DFT results

Crystal & Space group & System & measured & Functional & Result \\
\hline
AlAsIn$_3$P$_3$ & P3m1 & +1.5% uniaxial strain parallel to [0001] & - & GLLB-SC & electron effective mass 0.09 electron masses \\
BiIn$_2$LaO$_6$ & P$\bar{3}$m1 & ε$_{biax}$ = -0.8% in the (0001) plane & - & PBEsol & volume 15.2 Å³ per atom \\
BaHgS2 & R-3m & - & BaHgS2 (Pmc21): volume = 27.86 Å³/atom (296 K, diffraction) & SevenNet-l3i5 (machine-learned potential) & volume 39.9 Å³ per atom \\
S$_3$SeSnV & P2$_1$/m & - & - & LDA & density of states within about 0.4 eV of the Fermi level 0.594 states/eV per atom; spin polarisation near the Fermi level 38.41 %; largest spin moment on one atom 0.924 μB \\